DFT results

Crystal; Space group; Method; Remark; Enthalpy of formation [eV per atom]; observed
ZrRhPtAu; Pmmm, orthorhombic; LDA; doubtful: it includes the strain energy of another functional's geometry; -0.8; -
CuPbGeAs3; P1; PBEsol; -; 0.1; -
Mg2Y; P6/mmm, hexagonal; OFR2; -; -0.1; Mg2Y (P63/mmc): formation enthalpy = -42.61 kJ/mol, or -0.1472 eV/atom (calorimetry)
CdHg2S3; Cc, monoclinic; HSE06; -; -0.4; -
Zn2Sc6O; Fm-3m, cubic; PBEsol; -; -0.8; -
Ag3Mg2BiO6; C2/m; optB86b-vdW; -; -1.4; -
LiTlSSe; I2_12_12_1, orthorhombic; r2SCAN+D3(BJ)-ATM+SOC; doubtful: it includes the strain energy of another functional's geometry; -0.8; -
LaPd2Ga3; P6/mmm, hexagonal; OFR2; -; -0.8; -